DFT results

- In5P3S3 (space group Pmm2): DD-r2SCANH with spin-orbit coupling calculated band gap 2.0 eV
- CaNiAl4 (space group Cmcm, No. 63): r²SCAN calculated band gap 0.0 eV
- Zn4BeS5 (space group I-4, No. 82): HSE calculated band gap 3.8 eV
- Pb2Ti3O8 (space group C2/m): DD-r2SCANH with spin-orbit coupling calculated band gap 3.1 eV
- Tl2Se3 (space group C2/c): HSE calculated band gap 1.1 eV
- Li2HfN2 (space group P-3m1, No. 164): r2SCANh calculated band gap 2.9 eV
- MnAl3 (space group Cmcm, No. 63): r²SCAN calculated band gap 0.0 eV; vs experiment: MnAl3 (phase not stated): band gap 0 eV (metallic, no gap)
- Zn2HfO4 (space group C2/m, No. 12): HSE calculated band gap 4.6 eV
- AuSc3O6 (space group P-1, No. 2): HSE calculated band gap 3.5 eV
- Ni2O(SO4) (space group C2/m, No. 12): HSE calculated band gap 4.0 eV
- CuTaO3 (space group R-3c): HSE calculated band gap 2.2 eV; vs experiment: band gap 2.23 eV (powder, diffuse reflectance)
- Ni8AlB15O32 (space group P1, No. 1): r2SCAN+U calculated band gap 3.9 eV
- Ga2Te3 (space group Cc): HSE calculated band gap 1.3 eV; vs experiment: Ga2Te3 (sphalerite, F-43m): band gap 1.35 eV (298 K)
- BaSr2Br6 (space group P-31m, No. 162): HSE calculated band gap 5.7 eV
- TbSeI (space group Pmmn): HSE (remark: 4f levels left out) calculated band gap 3.0 eV
- chalcopyrite MgSnP2: HSE calculated band gap 2.1 eV
- Zn4Cr3Sb(P2O7)4 (space group P1, No. 1): HSE calculated band gap 2.4 eV
- LiBa4CuO4(CO3)2 (space group I-42m, No. 121): HSE calculated band gap 2.8 eV
- Mg4Ti5GeO16 (space group Cm, No. 8): r2SCANh calculated band gap 3.9 eV
- tetradymite-type Sb2Te2Se: evGW0 calculated band gap 0.4 eV; vs experiment: band gap 0.34 eV (296 K, optical transmission)
- Ti2NbBi (space group P4/mmm): r²SCAN calculated band gap 0.0 eV
- Li2SrP2 (space group I4/mmm, No. 139): HSE calculated band gap 0.6 eV
- FeCuGa (space group P4/nmm, No. 129): r²SCAN calculated band gap 0.0 eV
- Na3AlTe3 (space group P21/c, No. 14): r2SCAN+rVV10 calculated band gap 2.5 eV